When BAlP2 (R3m) is calculated with HSE06@PBE, the calculated Eg (direct) is 2.374 eV. When SrPbHf2O6 (Pmm2) is calculated with GGA-PBEsol, the effective mass of electrons is 0.67 m_0. We ran GGA-PBE on PdAg3 (I4/mmm) (uniaxially strained by +3% along [001]) and found that its calculated VBM–CBM gap is 0.00 eV. We ran GGA-PBEsol on lead zirconium oxide (PbZrO3) (Pm-3m) (keeping the PbTiO3 lattice) and found that its calculated Eg (direct) is 2.294 eV. When SnGe11 (P3m1) is calculated with GGA-PBEsol, the cell volume per atom is 23.8 Å³ per atom. Measurements on Si3N4 (cubic spinel, Fd-3m) find a band gap of 4.8 eV (powder, soft X-ray absorption and emission spectroscopy). We ran GGA-PBE on willemite-II trisilicon tetranitride and found that its calculated Eg (direct) is 4.263 eV. When a sheet of ZrTiSnSe6 (+1.2% biaxial strain in its plane) is calculated with GGA-PBEsol, the strain-induced change in total energy is 2.704 meV per atom and the average in-plane stress (tensile positive) is 0.885 N/m. When AlCoPtNi (Pmmm) is calculated with MS2, the total magnetic moment per atom is 0.50 Bohr magnetons per atom. When unstrained GeS (phase not stated) is measured, the band gap is 1.65 eV (direct). When germanium(II) sulfide (GeS) (R3m) (ε_biax = -3% in the (0001) plane) is calculated with GGA-PBEsol, the calculated VBM–CBM gap is 0.00 eV. When In2GaPAs2 (P3m1) is calculated with GGA-PBE, the second-order elastic constant C44 is 26.70 GPa, the isotropic Poisson ratio (VRH) is 0.270, the Vickers hardness (empirical model) is 4.432 GPa, the vL (polycrystal) is 4.323 km/s, the speed of sound (shear waves, polycrystal) is 2.426 km/s and the θD from the mean sound velocity is 269.1 K. We ran GGA-PBEsol on In2CS (P3m1) (ε_biax = +1% in the (0001) plane) and found that its a is 3.828 Å, its cell length c is 6.590 Å, its volumetric mass density is 5.435 g/cm³, its mean distance to the closest neighbouring atom is 2.278 Å, its shortest S–neighbor distance in the first coordination shell is 2.556 Å and its maximum distance from S to its first-shell neighbors is 2.744 Å. When Ni2GeSi (P21/m) is calculated with GGA-PBEsol, the mean Ni-site bond distance (CN = 10) is 2.509 Å. We ran PBE+D3(BJ) on NbSnSe4 (P-3m1) and found that its volumetric mass density is 6.313 g/cm³, its mean distance to the closest neighbouring atom is 2.659 Å, its a is 3.647 Å, its cell length c is 12.05 Å and its mean Nb-site bond distance (CN = 6) is 2.637 Å. When BiSb3SeTe5 (R3m) is calculated with MACE-MPA-0+D3(BJ) (machine-learned potential), the min. optical phonon freq. at Γ (imag. as negative) is 23.13 cm-1. When h-BN (P63/mmc) (+3% uniaxial strain along [0001], other dimensions held) is calculated with optB88-vdW (remark: doubtful), the hole conductivity effective mass (directional harmonic mean) is 1.037 m_0. In the lab, unstrained Co (fcc, Fm-3m) shows a saturation moment per atom of 1.7 μB (approximate value). When face-centered cubic cobalt metal (uniaxially strained by +0.75% along [111]) is calculated with GGA-PBE, the total magnetic moment per atom is 1.66 Bohr magnetons per atom. We ran GGA-PBEsol on TiPtSi (Pnma) and found that its min. optical phonon freq. at Γ (imag. as negative) is 77.44 cm-1. Experimentally, GeO2 (P42/mnm) has a volume of 9.21 Å³/atom (diffraction). When germanium oxide (GeO2) (Pna21) is calculated with GGA-PBE, the cell volume per atom is 16.3 Å³ per atom. We ran rVV10 on Cu4As2Se (P-6m2) and found that its density of states within about 0.2 eV of the Fermi energy is 0.594 states/eV per atom. We ran SevenNet-0 (machine-learned potential) on Pt2NiCu9 (P4/mmm) (ε_biax = -3% in the (110) plane) and found that its cell volume per atom is 12.1 Å³ per atom. We ran Stillinger-Weber (force field) on Cd3HgSe2Te2 (P3m1) and found that its second-order elastic constant C44 is 20.22 GPa, its isotropic Poisson ratio (VRH) is 0.297, its vL (polycrystal) is 3.455 km/s, its speed of sound (shear waves, polycrystal) is 1.858 km/s and its θD from the mean sound velocity is 197.4 K. We ran PBEsol+D3(BJ) on InBAsSb (R3m) and found that its E_form is 0.25 eV atom⁻¹. We ran LDA on TiMn6Al3As3 (P-6m2) and found that its calculated VBM–CBM gap is 0.00 eV. When tantalum(V) oxide (Ta2O5) (Pbam) is calculated with SCAN (remark: doubtful: it includes the strain energy of another functional's geometry), the relative energy E_rel (reference: C2/c structure) is 111.0 meV per atom.